First-principles data

At the hybrid DFT (HSE06) level, a (100) film of LaPdGe2Si (about 11 Å thick (on the ordered crystal's own axes), with Y for the outermost La) shows an E_vac − E_F of 4.2 eV.

At the HISS level, the (100) surface plane of CuPd2Fe (I4/mmm) (3.9 Å film) shows a computed band gap of 0.0 eV.

According to DFT (r2SCAN), the point defect Va_P (q = 0) (next to 2 Al and 2 In) in Al2In2N3P (Pm) (32-atom cell) has a computed maximum bandgap in the neighbourhood of the Fermi energy of 0.237 eV and a computed energy gap between occupied and unoccupied states of 0.000 eV.

According to r2SCAN+SOC, PdTa (P4/nmm) has a density of states within about 0.4 eV of the Fermi energy of 0.563 states/eV per atom.

According to PBEsol+DMFT, 1T''-VTe2 (C2/m) has a computed band gap of 0.0 eV.

At the PET-OMAD-S+D3(BJ) (machine-learned potential) level, SbH4I (P4/nmm) shows a bulk modulus B of 20 GPa.

At the DFT (LDA) level, the (110) surface plane of Sn2Ni3Sb (Cmcm) (5.9 Å film) shows a density of states within about 0.2 eV of the Fermi energy of 0.620 states/eV per atom.

At the DFT (r2SCAN) level, Ag2Al2S2TeSe (P1) shows a bulk modulus B of 59 GPa.

According to WC, the point defect F_i (q = 0) in BiHgNaF6 (P3) (27-atom cell) has a M_tot per cell of 1 Bohr magnetons and a max. atomic spin moment m_s of 0.608 Bohr magnetons.

At the EV93 level, Na substituting for Si in stishovite (SiO2) (P42/mnm) (1 in 16) (remark: doubtful: the moment doesn't fit the electron count, so bands are partly filled on this k-mesh) shows a computed maximum bandgap in the neighbourhood of the Fermi energy of 5.321 eV and a computed energy gap between occupied and unoccupied states of 0.000 eV. In experiments on undoped SiO2 (P42/mnm), the optical gap is 8.75 eV (single crystal, 290 K, optical absorption threshold).

At the vdW-DF2 level, AlMn4Ti (F-43m) shows a computed band gap of 0.0 eV.

At the hybrid DFT (HSE06) level, the (010) surface of MgCdSeTe (Cc) (17.6 Å film) shows an ionization energy of 6.3 eV.

At the MACE-MPA-0 (machine-learned potential) level, Ni6Ga2N (Fm-3m) shows a formation energy from the elements of -0.3 eV/atom.

At the DFT (r2SCAN) level, the point defect Va_Sr (q = 0) in AlPt2TiSr (I-4m2) (25-atom cell) shows a mean outward relaxation of the nearest neighbours around the defect of -0.010 Å and a maximum change in position of a host atom of 0.073 Å.

According to DFT (r2SCAN), the (110) surface plane of Ru2Mo (C2/m) (7.8 Å film) has a ⟨d_NN⟩ of 2.508 Å, a slab thickness d between the centres of the outermost atoms of 7.107 Å and a shortest interatomic distance of 2.412 Å.

At the r2SCAN+D3(BJ)-ATM level, the point defect P_As (next to 1 Ga and 3 In) in ordered In0.5Ga0.25Al0.25As (Pm) (1 in 16) (remark: doubtful: it includes the strain energy of another functional's geometry) shows a ΔE_sub of -0.1 eV.

At the DFT (LDA) level, the (110) surface plane of CuPtFe (Imm2) (8.6 Å film) (remark: doubtful: it includes the strain energy of another functional's geometry) shows a surface energy σ of 2.1 J/m².

According to PET-OMat-S (machine-learned potential), HfV2P (Cmcm) has an isotropic shear modulus μ (Hill approximation) of 94.92 GPa, a polycrystalline Young's modulus (Hill) of 239.7 GPa, a VRH Poisson's ratio of 0.263, an aggregate compressional wave velocity V_P of 5.851 km/s, a S-wave velocity of the polycrystalline material of 3.320 km/s and an elastic Debye temperature θ_D of 445.5 K.

According to PET-OMat-S (machine-learned potential), BiVHf (I4/mmm) (remark: doubtful: the cell and its end members may not have kept one structure) has a V2Bi–Hf2Bi mixing energy (I4/mmm endmembers as reference) of -33.89 meV atom⁻¹.

At the DFT (r2SCAN) level, VWCo2Ge2 (Pmn21) shows a ρ of 10.72 g/cm³, a ⟨d_NN⟩ of 2.380 Å, an a-axis lattice constant of 3.604 Å, a cell parameter along the b axis of 6.121 Å, a lattice parameter c of 6.994 Å and a mean bond length at the V site for 11-fold coordination of 2.711 Å.

According to DFT (r2SCAN), Y18AgPd11Cu6 (P31m) has a density of states within about 0.4 eV of the Fermi energy of 0.630 states/eV per atom.

At the PET-OMat-S (machine-learned potential) level, MgLiAg2Sc4 (Amm2) shows a V/N of 21 Å³/atom.

At the DFT (r2SCAN) level, a neutral Zn vacancy (site 1 of 2) in Cd3Zn2SSe4 (Cm) (30-atom cell) shows a mean outward relaxation of the nearest neighbours around the defect of -0.042 Å and a maximum change in position of a host atom of 0.300 Å.

At the AM05 level, Cu3Li (Pm-3m) shows a computed band gap of 0.0 eV.

According to SevenNet-l3i5 (machine-learned potential), Al2Mo3CrV6 (I4mm) has a formation energy from the elements of -0.1 eV/atom.

At the PET-OMat-S (machine-learned potential) level, the point defect As_S (site 2 of 4) in ordered Mg0.25Zn0.75S0.5Se0.5 (P3m1) (1 in 12) shows a ΔE_sub of 1.9 eV.

According to DFT (r2SCAN), a (001) film of PdIrHf2 (about 9 Å thick (on the ordered crystal's own axes)) has an E_vac − E_F of 4.1 eV.

At the hybrid DFT (HSE06) level, the (11-20) surface plane of NiRu2Mo3 (P-6m2) (5.4 Å film) shows an E_vac − E_F of 4.4 eV.

According to r2SCAN+D3(BJ), a sheet of PtSSe (C2/m) (2 layers) has a computed min. direct gap of 1.339 eV.

According to hybrid DFT (HSE06), a (10-11) film of AgPt (about 9 Å thick ({20-21} on the underlying hexagonal axes), with Zn for the outermost Ag) has an E_vac − E_F of 4.7 eV.

According to hybrid DFT (HSE06), the (10-10) surface plane of SnZrHf (P-62m) (6.7 Å film) has a density of states within about 0.2 eV of the Fermi energy of 0.849 states/eV per atom.

At the PET-OMAD-S (machine-learned potential) level, the point defect Sn_i (q = 0) in Sn2Zn2Ba3 (C2/m) (28-atom cell, from the pure elements) shows an E_f of -0.5 eV.